UAsTe (space group I4/mmm) / LDA (VWN) / DOS within ~0.2 eV of EF: 2.507 states/eV per atom / electron spin polarization in an energy window around EF: 82.36 % / largest single-site spin moment (m_max): 1.797 μ_B; vs lab value: ordered moment 1.6 μB (UGeTe type, for U)
Na₂FeC₅N₆H₄O₃ (space group Pnnm), -2% biaxial strain in the (001) plane / GGA-PBEsol / lattice constant a: 5.908 angstrom / unit-cell parameter b: 11.92 angstrom / length of lattice vector c: 15.74 angstrom / mass density: 1.785 g/cm³ / mean NN distance: 1.256 angstrom / minimum distance from Na to its nearest neighbors: 2.452 angstrom; vs lab value: Na2FeC5N6H4O3 (Pnnm): a = 6.207, b = 11.915, c = 15.583 Å (293 K, diffraction, on the paper's own axes); unstrained Na2FeC5N6H4O3 (orthorhombic, Pnnm): density 1.72 g/cm³
PaAsSe (space group P4/nmm) / r²SCAN (remark: doubtful) / formation energy: -1.32 eV per atom
Co₃AlCu₃ (space group Imm2) / GGA-PBEsol / calculated VBM–CBM gap: 0.00 eV
Ag₈Al (space group I4/mmm) / PET-OMat-S (machine-learned potential) (remark: without LO-TO splitting) / highest-frequency Γ mode without LO–TO splitting: 172 cm⁻¹
Ga₂BNP₂ (space group Cm) / MS0 / electron effective mass: 0.35 m0
Co₂PtNiSi₄ (space group Amm2) / PBEsol+DMFT / largest lasting magnetic moment of any d shell in the paramagnetic regime: 0.274 μ_B / largest instantaneous d-shell moment m_inst: 1.352 μ_B / quasi-particle mass in units of the bare band mass: 1.478
Ag₄Ga₄Se₇Te (space group P3m1) / rev-vdW-DF2 / mass density: 5.591 g/cm³ / mean NN distance: 2.553 angstrom / lattice constant a: 4.274 angstrom / length of lattice vector c: 26.11 angstrom / mean distance between the silver site and the 4 closest atoms: 2.597 angstrom
WPd₆Ga (space group P4/mmm), +2% biaxial strain in the (100) plane / r²SCAN / V/N: 15.1 Å³/atom
Nb₂MoReSe₈ (space group P3m1) / rVV10 / formation energy: -0.55 eV per atom
Co₈P₈Te₅Se₃ (space group P1), -2% biaxial strain in the (001) plane / HSE / calculated VBM–CBM gap: 1.11 eV
W3Pt (space group Pm-3n), -1% biaxial strain in the (001) plane / TM / DOS within ~0.2 eV of EF: 0.873 states/eV per atom / ΔE vs. the undeformed cell: 7.125 meV atom⁻¹ / mean biaxial stress (tension positive): -7.374 GPa
TaHf₇N₄ (space group P3m1), -1.6% biaxial strain in the (0001) plane / HSE / calculated VBM–CBM gap: 0.00 eV
Fe10CoPt (space group P-1) / HSE / calculated VBM–CBM gap: 0.00 eV
MnCo₂B₄ (space group Immm), spins up-up-down-down / rMS-RPBEl (remark: doubtful: it includes the strain energy of another functional's geometry) / relative total energy (ferromagnetic start = 0): 11.51 meV per Mn atom
SmSb₂O₄Cl (space group P4/mmm) / r²SCAN / largest single-site spin moment (m_max): 4.953 μ_B